Simulation summary

As measured, Ba3(BO3)As (P63/mmc) has a volume of 22.50 Å³/atom (diffraction). hexagonal Ba3(BO3)As (P63/mmc, #194) was studied in DFT (r2SCAN), where its volume equals 23.1 Å³/atom.
Within DFT (r2SCAN), orthorhombic BaTiS3 (Pnma, #62) is found to have a net magnetic moment of 0.00 μB/atom.
tetragonal Mg2SnGeP4 (I-4, #82) was studied in DFT (r2SCAN), where its electronic permittivity equals 8.28, its lowest optical vibration at Γ equals 101 cm⁻¹ and its highest vibration at Γ, with the longitudinal shift equals 404 cm⁻¹.
Within PBEsol, from the optical spectrum, CaBC (P-6m2) (wavelength: 633, thickness: 10) is found to have a plasma energy of the free electrons of 5.19 eV.